First-principles data

| compound | space group | system | functional | remark | result | measured |
|---|---|---|---|---|---|---|
| hexagonal YNi2Ga | P63/mmc | - | PBEsol | - | volume 15.9 Å³/atom | - |
| tetragonal CoIr5Si3 | I-4m2 | - | LDA | doubtful | net magnetic moment 0.00 μB/atom | - |
| monoclinic IrNi3 | C2/m | - | SevenNet-0 (machine-learned potential) | - | lowest optical phonon at the zone centre (negative if imaginary) 104.1 cm⁻¹ | - |
| coesite (SiO2) | - | [001] axis strained uniaxially by -2.4% | HSE06 | - | lattice constant a 7.151 Å; lattice constant b 12.49 Å; lattice constant c 7.011 Å; density 2.910 g/cm³; mean distance to the nearest neighbour 1.608 Å; shortest distance from Si to its first shell of neighbours 1.598 Å | SiO2 (coesite, C2/c): a = 7.143, c = 12.36 Å (296 K, monoclinic setting with gamma = 120 deg, X-ray diffraction, on the paper's own axes); unstrained SiO2 (α tridymite, C2/c): density 2270 kg/m³ |
| Zr2SC MAX phase | - | - | PBEsol | - | volume 15.0 Å³/atom | volume 15.12 Å³/atom (diffraction) |
| orthorhombic Mg4Sn3 | Immm | [100]–[010] shear strain: +3.6% | PET-OMAD-S (machine-learned potential) | - | energy relative to the unstrained cell 1.181 meV/atom; shear stress 0.459 GPa | - |
| Li3Ga | Fm-3m | - | LDA | doubtful: it includes the strain energy of another functional's geometry | formation energy -0.23 eV/atom | - |
| orthorhombic HHgOF | Pmn21 | - | HSE06 | - | theoretical smallest direct gap 1.815 eV | - |